Simulation summary

crystal  space group  case  theory  remark  result  measured
Sc2As  P4/nmm  -  MACE-MPA-0 (machine-learned potential)  -  lowest Γ-point phonon frequency excluding acoustic modes (imaginary reported as negative) 98.58 cm-1  -
HgS  Pmmn  -  DFT-PBEsol  -  average volume per atom 28.0 Å3/atom  HgS (F-43m): volume 25.05 Å³/atom (diffraction)
orthorhombic Al4CoTi  Amm2  -  DFT-r2SCAN  -  average volume per atom 14.3 Å3/atom  -
monoclinic BiYNa2Te4  P2/m  Pb-on-Bi substitution, 1 out of 4  DFT (LDA)  doubtful: it includes the strain energy of another functional's geometry  ΔE_sub 0.47 eV  -
monoclinic Zn3Mg2S4Se  Cm  neutral vacancy on the Mg sublattice (next to 3 S and 1 Se), 30-atom supercell, referenced to the pure elements  SOGGA11  doubtful: it includes the strain energy of another functional's geometry  E_form 5.38 eV  -
MoZnInF6  P312  -  DFT-PBEsol  -  average volume per atom 16.9 Å3/atom  -
triclinic GaAl3PAs2Sb  P1  -  DFT-r2SCAN  -  heat of formation -0.49 eV per atom  -
monoclinic Ga7P3Sb4  Cm  neutral vacancy on the P sublattice (site 3 of 3), 42-atom supercell, referenced to the pure elements  AM05  doubtful: it includes the strain energy of another functional's geometry  E_form 1.92 eV  -
tetragonal Zr3SiO8  I-42m  N-on-O substitution (4-fold site), 1 out of 32  r2SCAN+rVV10  -  ΔE_sub 5.33 eV  -
tetragonal Ti2LaBa2O7  I4/mmm  neutral vacancy on the O sublattice (site 3 of 3), 24 atoms/cell  DFT-HSE06  -  DOS within ~0.4 eV of E_F 0.216 states/eV per atom  -
orthorhombic AuCaSrN  Cmcm  (001) face, 9.8 Å thick film  PBEsol+D3(BJ)  -  E_surf 1.19 J m⁻²  -
cubic AlCoFe2  F-43m  -  PBEsol+DMFT  -  maximum long-time d-shell magnetic moment in the paramagnetic phase 2.327 μ_B; largest instantaneous d-shell magnetic moment 2.611 μ_B  -
orthorhombic HfMgAs  Fmmm  -  DFT-PBEsol  -  B_0 86 GPa  -
monoclinic BiAg2Pd5  C2/m  neutral Ag-on-Pd antisite (next to 4 Ag, 2 Bi and 6 Pd), 32-atom supercell, referenced to the pure elements  TM  doubtful: it includes the strain energy of another functional's geometry  E_form 0.32 eV  -
orthorhombic BiAg4Sr2Sb3  C222  Ga-on-Sb substitution (4-fold site), 1 out of 9  DFT-r2SCAN  -  a 6.571 Å; length of lattice vector b 6.607 Å; lattice parameter c 12.12 Å; mean dopant–neighbour distance over the 4 closest atoms 2.747 Å; atomic volume change ΔΩ/Ω_0 -1.645 %  -
cubic cuprous nitride  -  Cr-on-Cu substitution, 1 out of 24  DFT-r2SCAN  -  a 3.800 Å; mean dopant–neighbour distance over the 2 closest atoms 1.984 Å; atomic volume change ΔΩ/Ω_0 0.862 %  -